Simulation summary

As measured, Cd (P63/mmc) has a volume of 21.59 Å³/atom (diffraction). Calculations on hcp Cd (P63/mmc) with MACE-MPA-0 (machine-learned potential) yield a mean atomic volume of 23.0 Å³ per atom.
With PET-MAD-S 1.6 (machine-learned potential), we obtain for Ta2NbWAl12 intermetallic (Pmmm, orthorhombic) a bulk modulus K of 133 GPa.
With PBE+U, we obtain for Ba3VCr2O9 (barium vanadium chromium oxide) (P63/mmc, hexagonal) a mean atomic volume of 13.1 Å³ per atom.
Calculations on RuTa2NbO8 (ruthenium tantalum niobium oxide) (Cmmm, orthorhombic) with GGA-PBE yield an E_form of -2.33 eV per atom.
Calculations on PtInGa intermetallic (F-43m, cubic) with PET-OMAD-S (machine-learned potential) yield a mean atomic volume of 19.6 Å³ per atom.
Calculations on CrNbO4 (chromium niobium oxide) (Cmmm, orthorhombic) (spins alternating (001) planes) with GGA-PBE yield a magnetic moment of 0.00 μB/atom.
With SevenNet-0 (machine-learned potential), we obtain for Cs2TlFeF6 (cesium thallium iron fluoride) (Fm-3m, cubic) (+3.38% shear strain between [110] and [001]) a total energy per atom referenced to zero strain of 0.644 meV atom⁻¹ and a shear stress of 0.296 GPa.
Calculations on TiHf2Si6 (titanium hafnium silicide) (C222, orthorhombic) with LDA yield a mean atomic volume of 15.0 Å³ per atom.
With LDA, we obtain for C4 Si3 W1 (P3m1, trigonal) (remark: doubtful: it includes the strain energy of another functional's geometry) an E_form of 0.05 eV per atom.
With TPSS, we obtain for Pb2SSe (R-3m) (+4.5% biaxial strain in the (0001) plane, other dimensions held) a total energy per atom referenced to zero strain of 38.44 meV atom⁻¹ and a ⟨σ∥⟩ (tension positive) of 4.450 GPa.
With MACE-MPA-0 (machine-learned potential), we obtain for ErCoCuB2 (I-4m2) an E_form of -0.35 eV per atom.
With rVV10, we obtain for Fe1 P1 S3 (C2/m, monoclinic) (+0.75% biaxial strain in the (001) plane) a largest Fe–ligand distance in the first coordination shell of 2.567 angstrom and a strain perpendicular to the (001) plane of -0.320 %.